Computed values

| Formula | Symmetry | Theory | Remark | Average volume per atom [Å³ per atom] | measured |
|---|---|---|---|---|---|
| B2 RuGa | Pm-3m | r2SCAN0 | - | 13.2 | volume 13.64 Å³/atom (diffraction) |
| spinel CdFe2O4 | Fd-3m | DFT (r2SCAN) | - | 11.8 | - |
| half-Heusler NbFeSb | - | optB88-vdW | - | 17.6 | - |
| tetragonal V<sub>5</sub>Ge<sub>3</sub> | No. 140 | DFT (r2SCAN) | - | 14.0 | V5Ge3 (P63/mcm): volume 14.23 Å³/atom (diffraction) |
| monoclinic BeAl<sub>6</sub>O<sub>10</sub> | No. 14 | DFT (r2SCAN) | - | 8.7 | - |
| skutterudite Ru4CeP12 | - | PBE0 | - | 15.2 | - |
| Na2SrGeS4 | R3c | PBE+D3 | - | 22.6 | volume 23.15 Å³/atom (296 K, diffraction) |
| cubic ZrO<sub>2</sub> | No. 225 | revPBE | - | 11.3 | volume 10.99 Å³/atom (diffraction) |
| RhGe | Pnma | PET-OMATPES (a learned potential that was trained on r2SCAN), at its own relaxed structure and not DFT's | - | 15.1 | volume 15.01 Å³/atom (diffraction) |
| UAs2 | P4/nmm | AM05 | - | 20.0 | volume 21.15 Å³/atom (diffraction) |
| hexagonal LaCu<sub>2</sub> | No. 191 | SCAN | - | 20.4 | volume 20.76 Å³/atom (diffraction) |
| rock-salt NaCl | No. 225 | PBE0 | - | 22.5 | volume 21.99 Å³/atom (293 K, diffraction) |
| α-Sr3(PO4)2 | R-3m | DFT (PBEsol) | - | 12.6 | volume 12.76 Å³/atom (300 K, diffraction) |
| triclinic NaSi<sub>3</sub>BO<sub>8</sub> | No. 2 | r2SCAN, at 300 K with vibrations | - | 11.5 | volume 11.30 Å³/atom (diffraction) |
| monoclinic NiPS<sub>3</sub> | No. 12 | DFT (r2SCAN) | - | 19.5 | - |
| tetragonal LuAg<sub>2</sub> | No. 139 | revPBE+D3 | - | 19.4 | - |
| monoclinic WO<sub>2</sub> | - | optB86b-vdW | - | 11.2 | volume 11.09 Å³/atom (diffraction) |
| orthorhombic KTiO(AsO<sub>4</sub>) | No. 33 | DFT (PBE) | - | 15.1 | volume 14.43 Å³/atom (293 K, diffraction) |
| monoclinic AlVTe<sub>2</sub>O<sub>8</sub> | No. 14 | vdW-DF-cx | - | 12.7 | volume 13.05 Å³/atom (298 K, diffraction) |
| orthorhombic Ba<sub>2</sub>TiGe<sub>2</sub>O<sub>8</sub> | No. 35 | DFT (LDA) | - | 15.1 | volume 15.61 Å³/atom (diffraction) |
| auricupride (Cu<sub>3</sub>Au) | - | r2SCAN+D4 | - | 12.9 | volume 13.08 Å³/atom (diffraction) |
| ScCl3 | R-3 | rev-vdW-DF2 | - | 25.6 | volume 26.11 Å³/atom (293 K, diffraction) |
| monoclinic NaBa<sub>2</sub>Cu<sub>3</sub>S<sub>5</sub> | No. 12 | DFT (r2SCAN) | - | 21.5 | volume 21.12 Å³/atom (150 K, diffraction) |
| rhombohedral K<sub>3</sub>B<sub>6</sub>O<sub>10</sub>Cl | No. 160 | DFT (r2SCAN) | - | 13.0 | volume 12.91 Å³/atom (293 K, diffraction) |
| orthorhombic MoI<sub>2</sub> | No. 64 | DFT (PBE) | it relaxed far from the starting structure | 40.2 | volume 34.64 Å³/atom (diffraction) |
| hexagonal Lu<sub>5</sub>In<sub>3</sub> | No. 193 | revPBE | - | 28.0 | - |
| W10O29 | P2/m | r2SCAN+U | - | 13.8 | volume 13.67 Å³/atom (diffraction) |
| RbTi2(PO4)3 | R-3c | vdW-DF2 | - | 13.9 | volume 12.97 Å³/atom (295 K, diffraction) |
| kesterite Cu2ZnGeS4 | I-4, No. 82 | revTPSS | - | 18.7 | - |
| L12 FePd<sub>3</sub> | - | r2SCAN0 | - | 14.3 | - |
| tetragonal TlSe | - | r2SCAN+D4 | - | 29.5 | volume 28.02 Å³/atom (diffraction) |
| matlockite-type PbBrF | - | RPBE | it relaxed far from the starting structure | 30.1 | volume 22.10 Å³/atom (diffraction) |